Computed values

GaInAg$_{2}$Te$_{2}$Se$_{2}$ [C2, No. 5], temperature: 900, bands: hse06, carriers: holes, doping: 19 | strained cells' stresses (r²SCAN) | AMSET input longitudinal modulus: 67 GPa
TlVTeO6 [Cc] | r²SCAN+U | atomic volume: 14.0 A^3/atom
Cu$_{6}$NaKS$_{4}$ (0001) [P$\bar{3}$m1, No. 164] | r²SCAN+rVV10 (remark: may be polar) | specific surface energy: 0.63 J m⁻²
Mo$_{2}$Nb$_{2}$O$_{11}$ [Cmm2, No. 35] | r²SCAN+U | rigidity modulus: 52 GPa | Young's modulus: 136 GPa
Fe$_{2}$Ti$_{2}$Ba$_{2}$As$_{4}$O [I4/mmm, No. 139] | r2SCAN meta-GGA | first peak position above the first inflection point: 0.5 eV
NbTe$_{3}$I (130) [C2/c, No. 15] | r²SCAN+rVV10 | specific surface energy: 0.17 J m⁻²
scandium bromide [R$\bar{3}$c, No. 167] | G0W0@r²SCAN (with r²SCAN's spin-orbit coupling added) | calculated smallest direct gap from G0W0 with spin-orbit coupling: 4.58 eV | calculated G0W0+SOC direct–fundamental gap difference: 0.00 eV
chernovite (yttrium arsenate) | DD-r²SCANH with spin-orbit coupling | DD-r2SCANH minimum direct gap minus fundamental gap: 0.00 eV
CuAu2TaTe4 [P-42m] | HSE06 hybrid DFT | atomic volume: 30.0 A^3/atom
monoclinic silver antimony sulfide [C2/c, No. 15] | r²SCAN+rVV10 | pressure derivative of the average refractive index (dn/dP): 126.66 10⁻³ per GPa | maximum stress-optic constant C: 195.25 per TPa | max. AOFM for longitudinal acoustic waves: 1150.18 10⁻¹⁵ s³/kg | maximum Brillouin figure of merit n⁷p²/(ρv): 19590 10⁻⁹ m² s/kg
alpha-iron(III) fluoride (11$\bar{2}$0) | r²SCAN+U | specific surface energy: 0.77 J m⁻²
Zn3SbTe2 [P3m1] | r²SCAN+rVV10 | mass density: 5.70 g cm⁻³ | energy relative to competing phases: 77 meV/atom | energy of cohesion: 2.42 eV per atom | DOS at the Fermi level: 0.32 per eV per atom
MoPt$_{2}$O$_{4}$ [P2/c, No. 13] | r2SCAN meta-GGA | calculated band gap: 0.00 eV
Hf$_{3}$Sr$_{2}$O$_{8}$ [C2/m, No. 12] | r²SCAN0 | ε(0): 12.7
cadmium diphosphide [Cmc2$_{1}$, No. 36] | r²SCAN+rVV10 | calculated band gap: 0.94 eV; vs experimental value: CdP2 (P43212): band gap 2.02 eV (single crystal, 293 K)
OsIr$_{2}$Te$_{6}$ [Pnma, No. 62], element: Te | a learned potential, harmonic, on a structure that the potential relaxed and DFT didn't | lowest zone-center optical phonon frequency (MLIP, imaginary shown as negative): 19 cm-1 | ML-potential frequency of the top Gamma-point phonon excluding the LO shift: 226 cm-1 | lowest vibrational wavenumber among modes that double the unit cell (machine-learned force field, negative when imaginary): 11 cm-1 | most negative phonon frequency (MLIP, 0 if no imaginary modes): 0 cm-1 | highest phonon wavenumber calculated with a machine-learning force field: 232 cm-1 | ⟨ω$_{ph}$⟩ (ML potential): 152 cm-1